Calculated properties

[DFT-HSE06] tetragonal ZrCoNiSi2 [I-4m2]: bulk modulus = 173 GPa
[DFT (LDA)] hexagonal titanium monoselenide (TiSe) [P-6m2]: volume = 16.2 Å³/atom; vs measured: TiSe (P63/mmc): volume 17.06 Å³/atom (diffraction)
[DFT-HSE06] rhombohedral B4N2PAs [R3m], under uniaxial strain of +0.8% in the [11-20] direction: calculated smallest direct gap = 1.518 eV, energy relative to the unstrained cell = 0.596 meV/atom, uniaxial stress, positive in tension = 2.648 GPa
[N12] tetragonal YCu2Ga2 [I4/mmm]: density of states within about 0.2 eV of the Fermi level = 0.459 states/eV per atom
[r2SCAN+D3(BJ)] rhombohedral tantalum diselenide (TaSe2) [R-3m], ε_biax = +2% in the (0001) plane: lowest optical phonon at the zone centre (negative if imaginary) = 147.5 cm⁻¹
[PET-MAD-S 1.6 (machine-learned potential)] trigonal Hf2TiGeC4 [P3m1]: elastic constant C44 = 50.37 GPa, Poisson's ratio (Hill average) = 0.324, longitudinal speed of sound in a polycrystal = 5.490 km/s, transverse speed of sound in a polycrystal = 2.799 km/s, elastic Debye temperature = 384.9 K
[DFT-HSE06] trigonal ZrHfS3Te [P3m1], ε_biax = -0.5% in the (0001) plane: calculated band gap = 0.00 eV
[DFT-PBEsol] tetragonal Ag2CdGeS4 [I-4], +2.25% biaxial strain parallel to (001), zero out-of-plane strain: lowest optical phonon at the zone centre (negative if imaginary) = 34.85 cm⁻¹